Task: estimate the PBE+D4+SOC result for Se in C2/m.
Answer: mean Fermi velocity 5.533 10⁵ m/s

Q: What does HSE06@PBE give for HfZrO4 in Pc?
A: The theoretical band gap is 5.9 eV.

Q: What does vdW-DF-cx give for Sn$_5$MgO$_6$ in P4mm (-0.75% (001) biaxial strain)?
A: The electron effective mass is 0.37 m_e.

Q: What does DFT (LDA) give for CaKI$_3$ in P4/mbm?
A: The theoretical band gap is 3.3 eV.

Q: What does GW (G0W0 from PBE) give for TiZrO$_4$ in P$\bar{4}$m2 (at a pressure of 12 GPa)?
A: The theoretical band gap is 3.9 eV.
Experimentally, TiZrO4 (alloy, Pbcn) at ambient pressure has a band gap of 3.65 eV (diffuse reflectance at room temperature).

Task: estimate the DFT (PBE) result for RuVO$_4$ in Cmmm.
Answer: longest distance from V to its first shell of neighbours 1.911 Å

Q: What does DFT (r2SCAN) give for Ta4VN5 in P-6m2?
A: The lattice constant a is 2.911 Å, the lattice constant c is 14.19 Å, the density is 13.47 g/cm³, the mean distance to the nearest neighbour is 2.190 Å, the shortest distance from Ta to its first shell of neighbours is 2.209 Å and the longest distance from Ta to its first shell of neighbours is 2.224 Å.

Q: What does DFT (PBEsol) give for W in Im$\bar{3}$m?
A: The elastic constant C44 is 146.5 GPa, the Poisson's ratio (Hill average) is 0.297, the longitudinal speed of sound in a polycrystal is 5.266 km/s, the transverse speed of sound in a polycrystal is 2.828 km/s and the elastic Debye temperature is 376.7 K.
In the lab, it shows a C44 of 161 GPa (single crystal, 293 K), a Poisson's ratio of 0.29 (wire), a longitudinal speed of sound of 5180 m/s (298 K, annealed), a transverse speed of sound of 2.89 km/s (ultrasonic) and a Debye temperature of 400 K (bcc).

Q: What does DFT (PBEsol) give for InAl5N6 in R3?
A: The static dielectric constant is 9.

Q: What does GFN1-xTB (tight binding) give for Ge5C in P-62m (+1% biaxial strain in the (0001) plane)?
A: The density of states within about 0.4 eV of the Fermi level is 0.082 states/eV per atom, the energy relative to the unstrained cell is 2.323 meV/atom and the mean in-plane stress, positive in tension is 1.777 GPa.

Task: estimate the PET-OMat-S (machine-learned potential) result for Fe4SbAs in P4mm (-2.4% biaxial strain in the (110) plane).
Answer: volume 14 Å³/atom

Q: What does DFT (r2SCAN) give for Hf8C5 in R-3m (on the lattice of Ti8C5)?
A: The mean distance to the nearest neighbour is 2.155 Å and the mean distance from the Hf site to its first shell of neighbours is 2.157 Å.

Q: What does DFT (PBE) give for Fe$_3$TiO$_6$ in R3?
A: The density of states within about 0.2 eV of the Fermi level is 0.682 states/eV per atom, the spin polarisation near the Fermi level is -66.71 % and the largest spin moment on one atom is 3.680 μB.

Q: What does DFT (PBE) give for Al$_2$GaInNi$_4$ in Pmmm?
A: The volume is 13 Å³/atom.

Q: What does DFT (PBE) give for L12 InPt$_3$?
A: The density is 17.53 g/cm³, the mean distance to the nearest neighbour is 2.862 Å, the lattice constant a is 4.048 Å and the mean distance from the In site to its 12 nearest neighbours is 2.862 Å.
Experimentally, it has a density of 18.33 g/cm³ (yixunite) and a = 3.992 Å (L1_2).

Q: What does AM05 give for MoTi in Cmmm (strained +2.4% in shear between [100] and [010])?
A: The density of states within about 0.2 eV of the Fermi level is 1.163 states/eV per atom, the mean Fermi velocity is 4.545 10⁵ m/s, the energy relative to the unstrained cell is 1.399 meV/atom and the shear stress is 1.278 GPa.

Task: estimate the MACE-MPA-0 (machine-learned potential) result for Co$_7$Si$_4$ in P$\bar{6}$m2.
Answer: volume 11 Å³/atom

Q: What does GFN1-xTB (tight binding) give for zinc-blende InP in F-43m (-1% uniaxial strain along [110])?
A: The volume is 27 Å³/atom.
Experimentally, unstrained InP (F-43m) has a volume of 25.41 Å³/atom (diffraction).

Q: What does DFT (r2SCAN) give for cubic perovskite AlYO$_3$ in Pm$\bar{3}$m?
A: The formation energy is -3.6 eV/atom.
When AlYO3 (perovskite, Pnma) is measured, the formation enthalpy is -1813.4 kJ/mol (298 K).

Q: What does rev-vdW-DF2 give for AlGa$_2$B$_3$N$_6$ in R3 (at a pressure of 3 GPa)?
A: The theoretical band gap is 1.7 eV.

Q: What does DFT (PBE) give for Ca$_2$SrCO in P3m1?
A: The density of states within about 0.2 eV of the Fermi level is 0.896 states/eV per atom.

Q: What does DFT (r2SCAN) give for a sheet of CrOBr (-1.5% biaxial strain in its plane)?
A: The electron affinity is 4.6 eV.

Q: What does MACE-MPA-0 (machine-learned potential) give for Zr$_2$Ta$_3$N$_5$ in R$\bar{3}$m?
A: The shear modulus (Hill average) is 61.45 GPa, the Young's modulus (Hill average) is 172.8 GPa, the elastic constant C11 is 396.3 GPa, the elastic constant C12 is 287.9 GPa, the elastic constant C13 is 268.0 GPa and the elastic constant C33 is 346.0 GPa.

Task: estimate the DFT (PBEsol) result for MoCrO$_6$ in P4/mmm.
Answer: density of states within about 0.2 eV of the Fermi level 0.438 states/eV per atom, spin polarisation near the Fermi level -24.65 % and largest spin moment on one atom 0.156 μB